DFT results

PbSiGe2 (space group P3m1); PET-OMat-S (machine-learned potential); formation energy 0.2 eV per atom
GeSnSe4, 2D form, fixed ZrSnSe4 cell; DFT (PBEsol); ionization energy 6.0 eV
ZrPtS2Se2 (space group P3m1); PET-OMat-S (machine-learned potential) (remark: doubtful: it includes the strain energy of another functional's geometry); formation energy -1.0 eV per atom
NaLaZr2O6 (space group Fm-3m); DFT (PBE); volume 14 Å³ per atom
Sn (space group Ia-3); rSCAN; density of states within about 0.2 eV of the Fermi level 0.248 states/eV per atom
MgZnSn2O6 (space group R3), at 6 GPa; DFT (PBEsol); electron effective mass 0.25 electron masses
ZnSnO2 (space group P4mm); SevenNet-0+D3(BJ) (machine-learned potential) (remark: doubtful: it relaxed to a cell whose proportions differ from the given one's by over 8%); volume 15 Å³ per atom
Sr2SiN2Cl2 (space group C2/m); SevenNet-0 (machine-learned potential); lowest optical phonon at the zone centre (negative if imaginary) -70.60 cm⁻¹
L11 NiCu (space group R-3m); DFT (PBE); mean Fermi velocity 3.536 10⁵ m/s
WMoN2 (space group P-3m1); DFT (PBEsol); lattice constant a 2.829 Å; lattice constant c 5.689 Å; density 12.96 g/cm³; mean distance to the nearest neighbour 2.164 Å; shortest distance from W to its first shell of neighbours 2.163 Å; longest distance from W to its first shell of neighbours 2.163 Å
LaBi3O8 (space group Cm), ε_biax = +1.5% in the (100) plane; r2SCAN meta-GGA; electron effective mass 1.84 electron masses
galena (lead sulphide) (space group Fm-3m), initial structure: rock salt; DFT-LDA; volume 25 Å³ per atom; vs measured: volume 26.06 Å³/atom (250 K, diffraction)
rubidium bromide (space group Pm-3m), (001) biaxial strain, ε∥ = +2%, ε⊥ = 0; HSE06@PBE; calculated band gap 5.4 eV; vs measured: unstrained RbBr (Fm-3m): band gap 7.7 eV (single crystal)
GaAlTe2, sheet, +1.6% biaxial strain in its plane; r2SCAN meta-GGA (remark: doubtful); electron affinity 3.6 eV
GaVC2 (space group P6_3mc); DFT (PBE); hole mass (harmonic mean over directions) 0.532 m_e; shear modulus (Hill average) 57.57 GPa; Young's modulus (Hill average) 154.2 GPa; elastic constant C11 262.1 GPa; elastic constant C12 134.1 GPa
Sn3SSeTe (space group P3m1); DFT (PBEsol); formation energy -0.4 eV per atom
Nb3Mo3Co7 (space group R3m), -1% uniaxial strain along [0001]; DFT (PBE); density of states within about 0.4 eV of the Fermi level 1.259 states/eV per atom; energy relative to the unstrained cell 1.622 meV/atom; uniaxial stress, positive in tension -3.995 GPa
Pt3PdSi4 (space group Pm), ε_[100] = -2%, uniaxial; SevenNet-0 (machine-learned potential); energy relative to the unstrained cell 1.741 meV/atom; uniaxial stress, positive in tension -1.887 GPa
GaAlNP (space group Pmc2_1); DFT (PBE); volume 15 Å³ per atom
carborundum (space group P3m1); GW (G0W0@PBE); calculated smallest direct gap 3.825 eV; vs measured: SiC (3C, F-43m): smallest direct gap 6.0 eV (298 K)
Hf3Pd2Si3 (space group Cmcm); SevenNet-0 (machine-learned potential); bulk modulus 159 GPa
HfTa3Si4 (space group Pm); WC; density of states within about 0.2 eV of the Fermi level 0.482 states/eV per atom
Na2CdSnO4 (space group I-4m2), at 3 GPa; DFT (PBEsol); lattice constant a 4.464 Å; lattice constant c 9.625 Å; density 5.905 g/cm³; mean distance to the nearest neighbour 2.151 Å
Pb4SeTe3 (space group R-3m), ε_biax = -1.2% in the (0001) plane; GFN1-xTB (tight binding); volume 29 Å³ per atom